Computed values

N12 gives Li2Al (space group C2/m) an average volume per atom of 16.0 Å³/atom.
HISS predicts that Ba4Ag2AsP (space group P2/m) (remark: doubtful) has a CBM effective mass of 0.33 mₑ.
LDA predicts that Cd2STe (space group P-4m2) has an average volume per atom of 28.3 Å³/atom.
r2SCAN+D3(BJ) predicts that B2Cl3I3 (space group Pm) (pressurized to 1.5 GPa) has an average volume per atom of 29.3 Å³/atom.
r²SCAN gives GaAl2N3 (space group I4/mmm) (-2.4% biaxial strain in the (001) plane) a lattice strain perpendicular to the (001) planes of 2.229 %.
HSEsol+SOC gives Nb2Mo (space group Cmcm) a computed band gap of 0.00 eV.
r²SCAN gives YBi3O4Se2 (space group Amm2) a longest center-to-vertex distance in the Se coordination polyhedron of 3.870 Å.
PBEsol predicts that CZTS (space group P-42m) (remark: without LO-TO splitting) has a highest-frequency Γ mode without LO–TO splitting of 320 cm⁻¹. In experiments on Cu2ZnSnS4 (I-4), the highest zone-centre phonon is 352 cm⁻¹ (single crystal, polarised Raman scattering).
PBEsol gives KNa2Sb (space group Fm-3m) an a-axis length of 7.686 Å, a D_calc of 3.025 g/cm3, a mean NN distance of 3.328 Å, a shortest center-to-vertex distance in the Na coordination polyhedron of 3.328 Å and a longest center-to-vertex distance in the Na coordination polyhedron of 3.328 Å. In experiments on KNa2Sb (Fm-3m), a = 7.727 Å (X-ray diffraction).
M06-SX gives Nb2S (space group P4/nmm) a computed band gap of 0.00 eV.
PBEsol predicts that GaAl2PSb2 (space group P3m1) (+1.2% biaxial strain in the (0001) plane) has an average volume per atom of 26.6 Å³/atom.
r2SCAN+rVV10 predicts that titanium disulfide (space group P6_3mc) (+2.4% biaxial strain parallel to (0001)) has a computed band gap of 0.42 eV. In the lab, unstrained TiS2 (1T, P-3m1) shows a band gap of 0.17 eV.